First-principles data

[DFT (r2SCAN)] MoTiNb2 in P4/mmm, No. 123, under uniaxial strain of -0.5% in the [001] direction: density of electronic states g(E) within roughly 0.2 eV on either side of the Fermi level = 1.280 states/eV per atom, average electron speed at the Fermi level = 3.991 10⁵ m/s, ΔE vs. the undeformed cell = 0.433 meV per atom, σ_uniaxial (tensile > 0) = -0.734 GPa
[DFT-PBEsol] Mg2Pu in Fd-3m, No. 227 (remark: without LO-TO splitting): ω_max(Γ) = 352 cm-1
[DFT (r2SCAN)] PtNb2 in I4/mcm, No. 140: reflectance (589 nm) = 58.52 %, n(589 nm) = 3.710, k at 589 nm = 3.687, n(193 nm) = 1.366, k at 193 nm = 2.135
[PET-OMat-S+D3(BJ) (machine-learned potential)] H3GaNF3 in Aem2, No. 39, +1.5% biaxial strain parallel to (010): volume per atom = 9.4 A^3/atom [experiment: unstrained H3GaNF3 (Aem2): volume = 9.14 Å³/atom (diffraction)]
[EV93] In2Si2O7 in P21/m, No. 11, in the unit cell of Y2Si2O7: CBM effective mass = 0.36 m_0
[hybrid DFT (HSE06)] Pd2PtCd2O8 in C2/m, on the lattice of Pd2PtZn2O8: strong optical absorption onset E_onset at 10 μm⁻¹ = 3.125 eV, reflectance (589 nm) = 21.57 %, n(589 nm) = 2.734, k at 589 nm = 0.000, n(193 nm) = 2.413, k at 193 nm = 1.881
[hybrid DFT (HSE06)] InSiO3 in P-31m: computed band gap E_g = 3.31 eV
[DFT-PBEsol] WC in Fm-3m (remark: doubtful): average electron speed at the Fermi level = 7.439 10⁵ m/s
[DFT-PBEsol] CoIr2Fe in Pmmn, No. 59, ε_biax = +2% in the (001) plane, all other strains zero: computed band gap E_g = 0.00 eV
[DFT (r2SCAN)] Ni3Co2W2 in Cmmm, No. 65, FM configuration: density of electronic states g(E) within roughly 0.4 eV on either side of the Fermi level = 0.740 states/eV per atom, spin polarization near E_F = -28.38 %, maximum atom-resolved spin moment = 1.987 Bohr magnetons
[DFT (r2SCAN)] AlW2TiC2 in P63/mmc, No. 194, +3% biaxial strain parallel to (0001): lattice parameter along the a axis = 3.071 Å, unit cell dimension c = 18.44 Å, crystal density = 10.29 g/cm³, average nearest-neighbour interatomic distance = 2.252 Å, distance from titanium to the closest atom in its first coordination shell = 2.184 Å, longest Ti–X distance (X = first-shell neighbor) = 2.184 Å
[WC] Ge5Si4C in Imm2, No. 44, +1% biaxial strain parallel to (001): density of electronic states g(E) within roughly 0.2 eV on either side of the Fermi level = 0.094 states/eV per atom